Computed values

crystal, symmetry, case, theory, remark, result, expt.
ordered Cd0.8Zn0.2Te, "Imm2, no. 44", -3% biaxial strain in the (001) plane, HSE06@PBE, -, calculated energy band gap 1.41 eV, "Cd0.8Zn0.2Te (alloy, F-43m): optical gap 1.57 eV (300 K, transmission cut-on energy, optical transmission)"
GaAl2Sb3, "Imm2, no. 44", +0.75% uniaxial strain along [010], HSE06@PBE, -, calculated energy band gap 1.32 eV, -
AlTaO4, Pbcn, -3% biaxial strain in the (100) plane, PET-OMat-S (machine-learned potential), -, energy relative to the unstrained structure 23.91 meV/atom; average in-plane stress (σxx + σyy)/2 (tensile > 0) -12.89 GPa, -
Si2CO6, "C2, no. 5", -, PBEsol, -, a-axis length 7.567 Å; lattice constant b 4.844 Å; unit-cell edge length c 5.090 Å; mass per unit volume 2.923 g cm⁻³; mean nearest-neighbour distance 1.488 Å; lattice angle β of the conventional cell 91.15 °, -
MgCd2ZnS4, "P3m1, no. 156", -1.2% uniaxial strain along [11-20], PET-MAD-S 1.6 (machine-learned potential), -, atomic volume 23.1 Å³ per atom, -
CsLiTeO4, "I-4, no. 82", -, PBE, -, c13 13.49 GPa; c33 33.22 GPa; c44 7.52 GPa, -
L12 ScGa3, Pm-3m, -, r²SCAN, doubtful, lowest ω_opt(Γ) (< 0 if imaginary) 110.2 cm⁻¹, -
GaB5P3As3, P3m1, "+1.5% uniaxial strain along [0001], other dimensions held", AM05, -, D(E) averaged from about 0.4 eV below to about 0.4 eV above EF 0.169 states/eV per atom, -
HfZr2CN2, C2/m, +1% biaxial strain in the (001) plane, PBEsol, -, D(E) averaged from about 0.4 eV below to about 0.4 eV above EF 0.277 states/eV per atom; energy relative to the unstrained structure 3.756 meV/atom; average in-plane stress (σxx + σyy)/2 (tensile > 0) 5.093 GPa, -
ordered W0.5Mo0.5S2, "Cm, no. 8", -2.4% biaxial strain in the (100) plane, PET-OMAD-S+D3(BJ) (machine-learned potential), -, energy relative to the unstrained structure 19.90 meV/atom; average in-plane stress (σxx + σyy)/2 (tensile > 0) -8.451 GPa, -
Ni4AgCuSn2, "Pm, no. 6", -, PET-OMat-S (machine-learned potential), -, compression modulus 139 GPa, -
Sr2CrMoO8, "I-4m2, no. 119", -, MACE-MPA-0 (machine-learned potential), -, lowest ω_opt(Γ) (< 0 if imaginary) 73.98 cm⁻¹, -
dolomite-type MgCdC2O6, "R-3, no. 148", +3.6% shear strain between [1-100] and [0001], PBE, -, mean nearest-neighbour distance 1.478 Å; shortest bond length from O to its first coordination sphere 1.296 Å; first-shell O bond distance (max.) 1.300 Å, -
ScPdC2, P4/nmm, on the lattice of ScAgC2, PBE, -, D(E) averaged from about 0.2 eV below to about 0.2 eV above EF 0.419 states/eV per atom, -
ordered In0.5Ga0.5P, "Pmn21, no. 31", -2.25% biaxial strain in the (001) plane, GW (G₀W₀@PBE), -, calculated lowest direct band-gap energy E_dir 1.519 eV, "unstrained In0.5Ga0.5P (alloy, F-43m): band gap 1.9 eV (298 K, direct, random alloy (disordered Ga/In))"
MoTaS2Te2, -, two-dimensional (2D) nanosheet, PBEsol, -, mean nearest-neighbour distance 2.540 Å; thickness between the outermost atoms 3.887 Å; a-axis length 3.364 Å; lattice constant b 5.795 Å; ⟨d⟩ from the Mo site to its 6 NNs 2.636 Å, -
SnP2S6, -, "two-dimensional (2D) nanosheet, +2% biaxial strain in its plane", PBE, -, energy relative to the unstrained structure 3.758 meV/atom; average in-plane stress (tensile positive) 0.895 N/m, -
SnGeSiN4, Pm, -, PET-OMAD-S (machine-learned potential), -, VRH shear modulus G 54.70 GPa; isotropic Young's modulus in the Voigt–Reuss–Hill (VRH) scheme 147.3 GPa; νH 0.347; Vickers hardness HV from an empirical formula 8.260 GPa; longitudinal sound speed in the polycrystalline material 6.813 km s⁻¹; S-wave velocity of the polycrystalline material 3.300 km s⁻¹, -
zincblende zinc sulfide, "F-43m, no. 216", -, PBEsol, without LO-TO splitting, highest phonon wavenumber at q = 0 (without LO–TO splitting) 280 cm⁻¹, "highest zone-centre phonon 278 cm⁻¹ (at 16 K, by Raman scattering)"
ordered Hf0.5Ti0.5Se2, "P-4m2, no. 115", -, revPBE+U, -, calculated lowest direct band-gap energy E_dir 0.269 eV, -
wurtzite cadmium selenide, "P63mc, no. 186", -1% uniaxial strain along [0001], Stillinger-Weber (force field), -, lowest ω_opt(Γ) (< 0 if imaginary) 74.14 cm⁻¹, -
NiFBr, R3m, -, rev-vdW-DF2, -, formation energy from the elements -1.02 eV/atom, -
ordered GeS0.5Se1.5, "C2, no. 5", -, PBE, -, calculated energy band gap 1.75 eV, -
HfZr2VS8, "P3m1, no. 156", -, LDA, doubtful: it includes the strain energy of another functional's geometry, formation energy from the elements -1.46 eV/atom, -